crystal, space group, case, functional, remark, result, measured
Sc2Co, I4/mcm, -, r²SCAN, -, modulus of elasticity in shear 12 GPa; Young modulus 35 GPa, -
Li6YBi2Sb, R3m, -, HSE06+D3, -, computed direct band gap 1.26 eV; volumetric mass density 5.97 g/cm^3; ΔE vs. competing phases 3 meV atom⁻¹, -
LiLaMg2, Fm-3m, -, r²SCAN, -, net magnetization 0.00 μB/atom, -
Pb2TiPoO6, C2/m, -, HSE, -, computed energy band gap 2.71 eV, -
Zr3GeC, Cmcm, -, r²SCAN, -, volumetric mass density 6.79 g/cm^3; ΔE vs. competing phases 0 meV atom⁻¹; E_coh 6.62 eV per atom; DOS(EF) 0.49 per eV per atom, -
PtTe2, P-3m1, -, "r2SCAN, from the Fermi surface", -, mean plasma energy ħω_p from r²SCAN 4.29 eV, "plasma energy = 3.43 eV (in the basal plane, 10 K, Drude-Lorentz fit to infrared conductivity)"
Pb3Sn, P63/mmc, -, r2SCAN+rVV10, -, net magnetization 0.00 μB/atom, -
Li2Te, P4/nmm, -, r²SCAN, -, modulus of elasticity in shear 15 GPa; Young modulus 38 GPa, -
V2Mo2O11, C2/m, -, r2SCAN+U, -, volumetric mass density 3.85 g/cm^3; ΔE vs. competing phases 27 meV atom⁻¹, -
ZrAt2, P63/mmc, -, r2SCAN+D4, -, modulus of elasticity in shear 16 GPa; Young modulus 40 GPa, -
In16O17, Cm, -, r²SCAN, -, volumetric mass density 5.90 g/cm^3; ΔE vs. competing phases 45 meV atom⁻¹; E_coh 4.17 eV per atom, -
MgB12, Fm-3m, -, r²SCAN, -, B0 209 GPa, -
CuRhRuO4, Imma, -, r²SCAN, -, net magnetization 0.29 μB/atom, -
Ta2Pt2InGa, P-4m2, -, r²SCAN, -, computed energy band gap 1.16 eV, -
HfTaIr6B8, P-6, -, r²SCAN, -, net magnetization 0.00 μB/atom, -
HfSnO4, C2/c, -, r²SCAN, -, volumetric mass density 8.83 g/cm^3; ΔE vs. competing phases 75 meV atom⁻¹; E_coh 6.26 eV per atom, -
TiAuIn, F-43m, -, r²SCAN, -, modulus of elasticity in shear 47 GPa; Young modulus 125 GPa, -
RuAs4, P-1, -, r2SCAN+rVV10, -, modulus of elasticity in shear 81 GPa; Young modulus 199 GPa, -
B2AsP, P-4m2, -, r²SCAN, -, B0 155 GPa, -
ThMgAsN, P4/nmm, -, "r2SCAN, from the elastic constants", -, polycrystalline longitudinal sound velocity 4.32 km/s; polycrystalline transverse sound velocity 2.42 km/s; elastic Debye temperature 284 K, -
Tl3VO4, Imm2, -, r2SCAN+rVV10, -, dn_avg/dP 46.09 10⁻³ per GPa; max. stress optical coefficient (SOC) 71.51 per TPa; maximum acousto-optic figure of merit M2 for longitudinal waves 250.00 10⁻¹⁵ s³/kg; maximum Brillouin figure of merit n⁷p²/(ρv) 2028.5 10⁻⁹ m² s/kg, -
Y3C2, P-3m1, -, r2SCAN+D4, -, modulus of elasticity in shear 30 GPa; Young modulus 76 GPa, -
CsAu3SnSi2Te6, P3, -, r2SCAN+rVV10, -, volumetric mass density 6.31 g/cm^3; ΔE vs. competing phases 58 meV atom⁻¹; E_coh 3.34 eV per atom, -
W2N, P63/mmc, (0001) surface, r²SCAN, -, work function Φ 5.73 eV, -
BaCo2Mn2O8, C2/m, temperature: 300, r2SCAN+U, without scattering by spins, "r2SCAN+U Boltzmann-transport lattice thermal conductivity κl along the highest-κ direction at 300 K 43.07 W m⁻¹ K⁻¹; average lattice thermal conductivity of the isotopically pure crystal at 300 K (BTE, r2SCAN+U) 28.24 W m⁻¹ K⁻¹; BTE-calculated LTC along the a axis at 300 K using r2SCAN+U 37.40 W m⁻¹ K⁻¹; b-axis κL at 300 K from the phonon BTE with r2SCAN+U 43.07 W m⁻¹ K⁻¹; c-axis lattice thermal conductivity at 300 K from the Boltzmann transport equation with r2SCAN+U 4.10 W m⁻¹ K⁻¹", -
NbMoO5, Cm, -, r2SCAN+U, -, enthalpy of formation -2.46 eV per atom, -
Sr2AgInAsPH2, Pmna, -, r²SCAN, -, B0 46 GPa, -
Po3Te2 (11-26), R-3m, -, r2SCAN+rVV10, -, work function Φ 4.64 eV, -
ZrBi3N, P2/m, "wavelength: 633, thickness: 10", "r2SCAN, from the optical spectrum", -, free-carrier plasma frequency ωp 2.84 eV, -
B3 BeTe, -, -, r2SCAN's bands fitted to HSE06's (with spin-orbit coupling), -, "energy gap Eg of the band structure used, at the HSE06+SOC level 2.39 eV", -
TiCo4Be3, P4/mmm, -, GGA-PBEsol, -, volumetric mass density 6.80 g/cm^3; ΔE vs. competing phases 3 meV atom⁻¹; DOS(EF) 0.55 per eV per atom, -
Ba2GeP4, I-42d, "temperature: 600, bands: hse06, carriers: electrons, doping: 19", r2SCAN's bands fitted to HSE06's (with spin-orbit coupling), -, "energy gap Eg of the band structure used, at the HSE06+SOC level 1.38 eV", -